DFT results

compound; symmetry; system; experiment; method; result
rhombohedral BiAlO3; R3c; -2% biaxial strain in the (0001) plane; "unstrained BiAlO3 (R3c): a = 5.375, c = 13.391 Å (powder); unstrained BiAlO3 (perovskite, R3c): density 8.201 g/cm³ (from unit-cell volume)"; PBEsol; "unit-cell parameter a 5.267 Å; cell length c 13.43 Å; volumetric mass density 8.771 g cm⁻³; mean nearest-neighbour (NN) spacing 1.959 Å; shortest Al nearest-neighbour distance 1.865 Å; maximum distance from Al to its first-shell neighbors 1.945 Å"
PtPd3Ni2Si3; Amm2; +1% uniaxial strain along [001]; -; PBEsol; "unit-cell parameter a 3.500 Å; b lattice parameter 10.56 Å; cell length c 6.335 Å; volumetric mass density 10.16 g cm⁻³; mean nearest-neighbour (NN) spacing 2.359 Å; shortest Pt nearest-neighbour distance 2.378 Å"
lithium metaborate (LiBO₂); P2₁/c; at 2 GPa; "LiBO2 (P21/c) at ambient pressure: density 2.18 g/cm³; LiBO2 (monoclinic, infinite BO2 chains, P21/c): a = 5.853, b = 4.346 Å (single crystal, P2_1/c setting, single-crystal XRD, on the paper's own axes)"; PBEsol; "unit-cell parameter a 5.919 Å; b lattice parameter 4.353 Å; cell length c 6.155 Å; volumetric mass density 2.366 g cm⁻³; mean nearest-neighbour (NN) spacing 1.492 Å; shortest B nearest-neighbour distance 1.331 Å"
RuFe₆; C2/m; -; -; PBEsol; "unit-cell parameter a 16.27 Å; b lattice parameter 3.996 Å; cell length c 2.474 Å; volumetric mass density 9.050 g cm⁻³; mean nearest-neighbour (NN) spacing 2.422 Å; conventional-cell β 95.98 degrees"